Calculations on MgZnIn4O8 [R3m] with DFT-PBEsol yield a formation energy per atom of -1.75 eV per atom.

Calculations on Lu4Si3GeO14 [Pm] with DFT-PBEsol (remark: without LO-TO splitting) yield a highest Γ-point phonon frequency of 1010 cm-1.

Calculations on trigonal SrZnCdF₆ [P312, no. 149] (biaxial ε_∥ = +2%, (0001) plane) with MN15 yield a calculated E_g of 8.15 eV.

Calculations on tetragonal Sc₃S₄ [I4/mmm, no. 139] (biaxial ε_∥ = -0.8%, (100) plane) with DFT (r2SCAN) yield an EPC constant λ of 0.252 and an electron MFP at room temperature of 9.664 nm.

With r2SCAN+D3(BJ)-ATM, we obtain for β-LiAl [Fd-3m] (+2.25% biaxial strain in the (110) plane) an atomic volume of 16.3 A^3/atom.

Calculations on rhombohedral Mg₂SSe [R-3m, no. 166] ((0001) plane strained biaxially by -3%, remaining dimensions unchanged) with MACE-MPA-0 (machine-learned potential) yield an E_strain of 20.06 meV per atom and an average in-plane stress (σ_xx + σ_yy)/2 (tensile > 0) of -6.021 GPa.

Calculations on rhombohedral BaNiBr₆ [R-3m, no. 166] with MVS yield a DOS within ~0.2 eV of E_F of 0.390 states/eV per atom.

With rev-vdW-DF2, we obtain for orthorhombic Pt₃Au₆ZnHg₂ [Cmm2, no. 35] a calculated E_g of 0.00 eV.

Calculations on rock-salt MgO (uniaxial strain ε = +2.25% along [111]) with hybrid DFT (HSE06) yield a calculated direct band gap of 6.375 eV. Measurements on unstrained MgO (rock-salt, Fm-3m) find a band gap of 7.8 eV (approximate).

With hybrid DFT (HSE06), we obtain for BaSrPb4Te6 [C2/m] an atomic volume of 36.7 A^3/atom.

With PET-OMAD-S (machine-learned potential), we obtain for orthorhombic HfZr₂Ti₃Nb₃Ga₃ [Cmm2, no. 35] an atomic volume of 17.5 A^3/atom.

With WC, we obtain for monoclinic Ca₂La₂CuAgP₄ [Cm, no. 8] (remark: doubtful: it includes the strain energy of another functional's geometry) a formation energy per atom of -1.02 eV per atom.

With r2SCAN+rVV10, we obtain for trigonal SrVAsO₆ [P312, no. 149] a conduction-band effective mass of 1.10 m_e.

With DFT (r2SCAN), we obtain for monoclinic Sr₂CrNbO₆ [C2/m, no. 12] (uniaxial strain ε = +2% along [010]) (remark: not the ground state) an atomic volume of 12.4 A^3/atom.

Calculations on fluorite-type PtGa₂ (uniaxial strain ε = +2% along [001]) with DFT-PBEsol yield a lowest optical phonon frequency at Γ (imaginary shown as negative) of 163.9 cm-1, a phonon-limited basal-plane resistivity at room temperature of 11.68 μΩ-cm, a ρ_c (phonon-limited, 300 K) of 10.63 μΩ-cm, an EPC constant λ of 0.674 and an electron MFP at room temperature of 7.633 nm. In experiments on unstrained PtGa2 (Fm-3m), the resistivity is 19.05 μΩ cm (single crystal, 293 K, four-probe).

Calculations on tetragonal SbSeO [I4/mmm, no. 139] (in the BiSeO lattice) with hybrid DFT (HSE06) yield a lowest optical phonon frequency at Γ (imaginary shown as negative) of -172.0 cm-1.

Calculations on tetragonal LaLuNb₂O₈ [I-4, no. 82] with DFT (r2SCAN) yield an atomic volume of 13.0 A^3/atom.

With r2SCAN+D3(BJ), we obtain for tetragonal MgAu₂O₄ [I4₁/a, no. 88] a conduction-band effective mass of 3.37 m_e.

Calculations on CSi2 [I-4m2] with DFT (r2SCAN) yield a compression modulus of 156 GPa.

With optB88-vdW, we obtain for rhombohedral BaTiF₆ [R-3m, no. 166] a calculated direct band gap of 4.494 eV.

Calculations on tetragonal RuCoNiAl₃ [P4mm, no. 99] with DFT (r2SCAN) yield a resistivity ρ at 300 K of 9.0 μΩ-cm.

With hybrid DFT (HSE06), we obtain for InAlO3 [P63/mmc] a calculated E_g of 4.02 eV.

With MS2, we obtain for tetragonal MgZr₂Al [P4/mmm, no. 123] a calculated E_g of 0.00 eV.

Calculations on cubic LiCu₂Si [Fm-3m, no. 225] with hybrid DFT (HSE06) (remark: without LO-TO splitting) yield a highest Γ-point phonon frequency of 428 cm-1.

With hybrid DFT (HSE06), we obtain for trigonal Sc₂HfAu₂ [P-3m1, no. 164] a calculated E_g of 0.00 eV.

With DFT-PBEsol, we obtain for rhombohedral Li₂MgHgN₂ [R3m, no. 160] an atomic volume of 11.7 A^3/atom.

Calculations on orthorhombic ZrMo₃CN₃ [Amm2, no. 38] (in the ZrNb₃CN₃ lattice) with TM yield a DOS within ~0.2 eV of E_F of 0.617 states/eV per atom.

With DFT (r2SCAN), we obtain for orthorhombic WNbCN [Pmma, no. 51] a formation energy per atom of -0.52 eV per atom.

Calculations on 6H-PbI₂ [P3m1, no. 156] with DFT (LDA) yield an atomic volume of 39.1 A^3/atom. Measurements on it find a volume of 41.84 Å³/atom (diffraction).

With MACE-MPA-0 (machine-learned potential), we obtain for tetragonal In₃PAs₂ [I4/mmm, no. 139] an elastic stiffness coefficient c44 of 20.74 GPa, a Poisson's ratio (Voigt–Reuss–Hill average) of 0.314, a v_L (polycrystal) of 4.066 km/s, a v_t (polycrystal) of 2.119 km/s and a Debye temperature derived from elastic moduli of 249.7 K.

Calculations on monoclinic Pb₃CdSSe₃ [Cm, no. 8] with optB86b-vdW (remark: doubtful: it includes the strain energy of another functional's geometry) yield a formation energy per atom of -0.57 eV per atom.

Calculations on rhombohedral CaZn₄S₄Se [R3m, no. 160] with DFT-PBEsol (remark: doubtful: the cell is unstable against strain in DFT) yield an elastic stiffness coefficient c11 of 98.06 GPa, an elastic stiffness coefficient c12 of 47.47 GPa, an elastic stiffness coefficient c13 of 40.10 GPa, an elastic stiffness coefficient c33 of 126.3 GPa and an elastic stiffness coefficient c44 of -182.9 GPa.